{"formula": "cubic perovskite barium iridium trioxide", "xc": "LAK", "energy of formation [eV per atom]": -1.8}
{"formula": "rock-salt sodium bromide", "experimental value": "bulk modulus 19.9 GPa (298 K)", "xc": "revTPSS", "bulk modulus [GPa]": 19}
{"formula": "Na2Ti2As2O", "sg": "I4/mmm", "xc": "optB88-vdW", "net moment [μB per atom]": 0.0}
{"formula": "monoclinic copper germanium sulphide", "case": "geometry: r2SCAN", "experimental value": "band gap 1.65 eV (powder, 295 K, quantum-efficiency edge)", "xc": "an optimally tuned hybrid with spin-orbit coupling", "calculated band gap [eV]": 1.2}